DFT results

Q: What does WC give for Ti3Pd3GeSi2 [P-62m]?
A: The D(E) averaged from about 0.2 eV below to about 0.2 eV above E_F is 0.541 states/eV per atom.

Task: estimate the PBE result for ordered Mo0.5W0.5 [P3m1].
Answer: D(E) averaged from about 0.2 eV below to about 0.2 eV above E_F 0.787 states/eV per atom

Task: estimate the RPBE result for zinc arsenide [Pn-3m] (remark: doubtful).
Answer: D(E) averaged from about 0.2 eV below to about 0.2 eV above E_F 0.135 states/eV per atom

Q: What does LDA give for indium [Fm-3m]?
A: The D(E) averaged from about 0.2 eV below to about 0.2 eV above E_F is 0.472 states/eV per atom and the mean carrier speed at the Fermi energy is 13.68 10⁵ m/s.

Q: What does LDA give for TiVO4 [I-4m2] (+3.6% biaxial strain in the (001) plane, other dimensions held)?
A: The D(E) averaged from about 0.2 eV below to about 0.2 eV above E_F is 0.586 states/eV per atom, the near-E_F spin polarization is 84.82 %, the largest local spin magnetic moment μ_spin is 0.642 Bohr magnetons, the total energy per atom referenced to zero strain is 44.19 meV per atom and the mean biaxial stress (tension positive) is 16.61 GPa.

Task: estimate the r²SCAN result for Heusler LiAg2In.
Answer: D(E) averaged from about 0.2 eV below to about 0.2 eV above E_F 0.265 states/eV per atom, mean carrier speed at the Fermi energy 13.07 10⁵ m/s, G_VRH 19.97 GPa, VRH-averaged elastic modulus E 54.72 GPa, single-crystal elastic constant C11 77.95 GPa and single-crystal elastic constant C12 66.36 GPa

Task: estimate the PBEsol result for MgCuBi [P4/nmm].
Answer: D(E) averaged from about 0.2 eV below to about 0.2 eV above E_F 0.196 states/eV per atom

Q: What does r²SCAN give for ordered NiSi0.5Ge0.5 [Pmc21]?
A: The D(E) averaged from about 0.2 eV below to about 0.2 eV above E_F is 0.257 states/eV per atom.

Q: What does PBE give for NbWS3Te [P3m1] (+3% (0001) biaxial strain)?
A: The D(E) averaged from about 0.2 eV below to about 0.2 eV above E_F is 0.734 states/eV per atom.

Task: estimate the r²SCAN result for C15 ZrMo2 [Fd-3m] (uniaxial ε_[110] = +1.6%, ε_⊥ = 0).
Answer: D(E) averaged from about 0.2 eV below to about 0.2 eV above E_F 0.520 states/eV per atom, total energy per atom referenced to zero strain 3.884 meV per atom and uniaxial stress σ (positive in tension) 4.366 GPa

Q: What does PBEsol give for hcp lead?
A: The D(E) averaged from about 0.2 eV below to about 0.2 eV above E_F is 0.546 states/eV per atom, the G_VRH is 11.16 GPa, the VRH-averaged elastic modulus E is 31.02 GPa, the single-crystal elastic constant C11 is 70.87 GPa, the single-crystal elastic constant C12 is 43.36 GPa and the single-crystal elastic constant C13 is 33.81 GPa.
In experiments on Pb (Fm-3m), the shear modulus is 5.4 GPa (polycrystal, rolled). In experiments on Pb (fcc, Fm-3m), the Young's modulus is 16 GPa (298 K).

Task: estimate the PBE result for Mn3Ga [Pm] (-0.75% (001) biaxial strain).
Answer: D(E) averaged from about 0.2 eV below to about 0.2 eV above E_F 0.903 states/eV per atom and largest local spin magnetic moment μ_spin 2.271 Bohr magnetons
Experiment gives unstrained Mn3Ga (I4/mmm) an ordered moment of 3 μB (powder, for Mn, neutron diffraction).